DFT results

* cadmium(II) selenide in P6₃mc, constrained to the CdS lattice: DFT-PBEsol (remark: without LO-TO splitting) top zone-centre optical mode 230 cm^-1
* GaP in F-43m, on the lattice of InP: DFT-PBE (remark: without LO-TO splitting) top zone-centre optical mode 250 cm^-1 [experiment: unstrained GaP (zincblende, F-43m): highest zone-centre phonon 365 cm⁻¹ (quoted experimental phonon frequency)]
* fluorite-type cobalt disilicide: MACE-MPA-0 (machine-learned potential) (remark: without LO-TO splitting) top zone-centre optical mode 316 cm^-1
* lead(II) metasilicate in Cmcm: MACE-MPA-0+D3(BJ) (machine-learned potential) (remark: without LO-TO splitting) top zone-centre optical mode 714 cm^-1